{"formula": "AlGa2Ni2", "sg": "P-3m1, no. 164", "xc": "HSE06 hybrid DFT", "density of states within about 0.2 eV of the Fermi level [states/eV per atom]": 0.212}
{"formula": "LiAu3", "sg": "Pm-3m, no. 221", "case": "on the lattice of Au3Cu", "xc": "r2SCAN meta-GGA", "remark": "without LO-TO splitting", "top optical phonon [cm-1]": 288}
{"formula": "B-Ta2O5", "xc": "PBE0", "calculated band gap [eV]": 5.50, "expt.": "Ta2O5 (phase not stated): band gap = 4.2 eV (300 K)"}
{"formula": "InSrBa2", "sg": "P4/mmm, no. 123", "xc": "HSE06 hybrid DFT", "remark": "without LO-TO splitting", "top optical phonon [cm-1]": 85}
{"formula": "NaCuC2", "sg": "P4/mmm", "case": "+1% uniaxial strain along [100], other dimensions held", "xc": "mBEEF", "energy relative to the unstrained cell [meV/atom]": 0.246, "uniaxial stress, positive in tension [GPa]": 0.587}
{"formula": "N", "sg": "P6_3/mmc, no. 194", "case": "+4.5% uniaxial strain along [11-20]", "xc": "HSE06+D3", "remark": "without LO-TO splitting", "top optical phonon [cm-1]": 2556, "expt.": "unstrained N2 (Pa-3): highest zone-centre phonon = 2328 cm⁻¹ (Raman)"}
{"formula": "Pt8Re", "sg": "I4/mmm, no. 139", "xc": "r2SCAN+SOC", "density of states within about 0.2 eV of the Fermi level [states/eV per atom]": 1.104}
{"formula": "Sn2Au2Ba", "sg": "I4/mmm, no. 139", "case": "on the lattice of BaAu2Ga2", "xc": "PET-OMAD-S (machine-learned potential)", "lowest optical phonon at the zone centre (negative if imaginary) [cm⁻¹]": 58.21}
{"formula": "NbTaHfC2", "sg": "Imm2, no. 44", "xc": "DFT-LDA", "density of states within about 0.2 eV of the Fermi level [states/eV per atom]": 0.302}
{"formula": "InAlO2Cl2", "sg": "Pmm2, no. 25", "xc": "HSE06+D3(BJ)", "calculated band gap [eV]": 4.97}
{"formula": "NaBr", "sg": "P4_2/mnm, no. 136", "xc": "MS1", "energy of formation [eV/atom]": -1.67, "expt.": "NaBr (cubic, Fm-3m): formation enthalpy = -361 kJ/mol, or -1.87 eV/atom (298 K)"}
{"formula": "Ge5Si3", "sg": "Pm", "xc": "MACE-MPA-0 (machine-learned potential)", "remark": "without LO-TO splitting", "top optical phonon [cm-1]": 333}